Computed values

BEEF-vdW predicts that rhombohedral In6AlSb7 in R3m, No. 160 (+0.75% uniaxial strain parallel to [1-100]) has a volume of 36.5 Å³/atom.
r2SCAN+D3(BJ) gives C5H7N3O3 in P21/c (at 4 GPa) a volume of 7.7 Å³/atom. In experiments on C5H7N3O3 (P21/c) at ambient pressure, the volume is 9.69 Å³/atom (200 K, diffraction).
PET-OMat-S+D3(BJ) (machine-learned potential) predicts that orthorhombic YAuOS in Cmme, No. 67 ((001)-plane biaxial strain: +1%) has a volume of 17.3 Å³/atom.
PET-OMat-S (machine-learned potential) gives orthorhombic PbCdSnTe3 in Imm2, No. 44 a volume of 32.5 Å³/atom.
LDA predicts that HfMnGaC in P-6m2 (no spin) has a volume of 12.8 Å³/atom.
LDA predicts that orthorhombic MgZnO2 in Pmn21, No. 31 has a volume of 11.6 Å³/atom.
HSEsol gives hexagonal niobium monosulfide (NbS) in P-6m2, No. 187 ((10-10)-plane biaxial strain: +1%) a volume of 15.1 Å³/atom. Experiment gives unstrained NbS (P-6m2) a volume of 15.55 Å³/atom (diffraction).
PBEsol gives tetragonal LaNiRuSn2 in P4/nmm, No. 129 a volume of 20.5 Å³/atom.
MACE-MPA-0 (machine-learned potential) gives hexagonal Nb4ZnC2As in P-6m2, No. 187 ((0001)-plane biaxial strain: +0.75%) a volume of 14.8 Å³/atom.
MACE-MPA-0 (machine-learned potential) predicts that rock-salt lanthanum nitride in Fm-3m, No. 225 has a volume of 18.6 Å³/atom. In the lab, it shows a volume of 18.30 Å³/atom (diffraction).
HSEsol gives hexagonal Ti4InN2S in P-6m2, No. 187 ((11-20)-plane biaxial strain: +1.2%) a volume of 13.0 Å³/atom.
rVV10 gives rhombohedral TiSnTaS6 in R3, No. 146 ((0001)-plane biaxial strain: +1.6%) a volume of 22.5 Å³/atom.
PET-MAD-S 1.6 (machine-learned potential) gives rhombohedral Ta3MoC4 in R-3m, No. 166 a volume of 10.9 Å³/atom.
LDA gives orthorhombic C5H3I2N in Fmm2, No. 42 a volume of 14.5 Å³/atom. Experiment gives C5H3I2N (Fmm2) a volume of 16.30 Å³/atom (148 K, diffraction).
HSE06 predicts that C40 chromium disilicide has a volume of 11.4 Å³/atom. In experiments on CrSi2 (P6222), the volume is 12.02 Å³/atom (diffraction).
r2SCAN+SOC gives ZrIr6Al in P4/mmm (-1% uniaxial strain along [001]) a volume of 14.8 Å³/atom.